Simulation summary

AuGa2 (space group Fm-3m) was studied in DFT (r2SCAN), where its volume per atom equals 19 Å³/atom. Measurements on it find a volume of 18.57 Å³/atom (diffraction).